First-principles data

Within PET-OMAD-S (machine-learned potential), K4Sn5Si7P12 (Pm) is found to have a volume of 23.7 Å³ per atom.

Within SevenNet-0 (machine-learned potential), CuAl3 (#164) (remark: doubtful: it relaxed to a cell whose proportions differ from the given one's by over 8%) is found to have a volume of 15.2 Å³ per atom.

When RbCl (Fm-3m) is measured, the volume is 35.60 Å³/atom (diffraction). rock-salt rubidium chloride (#225) was studied in r2SCAN meta-GGA, where its volume equals 35.8 Å³ per atom.

Within MEAM (force field), Mn2CoNi (#123) (remark: doubtful: it relaxed to a cell whose proportions differ from the given one's by over 8%) is found to have a volume of 11.5 Å³ per atom.

Within DFT-LDA, SiGe (Pmm2) is found to have a volume of 20.6 Å³ per atom.

Experiment gives ZrN (Fm-3m) a volume of 11.99 Å³/atom (diffraction). Within DFT (PBE), rock-salt zirconium nitride (#225) is found to have a volume of 12.1 Å³ per atom.

Measurements on Si (Ia-3) find a volume of 18.26 Å³/atom (diffraction). BC8 silicon was studied in r2SCAN meta-GGA, where its volume equals 18.4 Å³ per atom.

Within DFT (PBEsol), ordered Cd2Sn0.5Si0.5O4 (#216) is found to have a volume of 12.7 Å³ per atom.

Within PET-OMat-S (machine-learned potential), ScNbC2 (#166) is found to have a volume of 11.9 Å³ per atom.

Within rigid-ion Morse (force field), ordered Mg0.5Zn0.5O (#160) is found to have a volume of 11.9 Å³ per atom.

Experimentally, MnCoSi (Pnma) has a volume of 12.27 Å³/atom (diffraction). MnCoSi (#62) was studied in DFT (PBEsol), where its volume equals 11.4 Å³ per atom.

Within PBE+D3(BJ), ordered Sn0.5Ge0.5Se2 (#10) is found to have a volume of 23.7 Å³ per atom.

Cs2Pb2Br5Cl (I4/mmm) was studied in MACE-MPA-0+D3(BJ) (machine-learned potential), where its volume equals 41.0 Å³ per atom.

Sc3InGa2N6 (Cm) was studied in r2SCAN meta-GGA, where its volume equals 10.9 Å³ per atom.

Within DFT (PBEsol), CoPtGeSi (#99) is found to have a volume of 13.4 Å³ per atom.

Ga4AlSb5 (R3m) was studied in DFT (PBE), where its volume equals 30.1 Å³ per atom.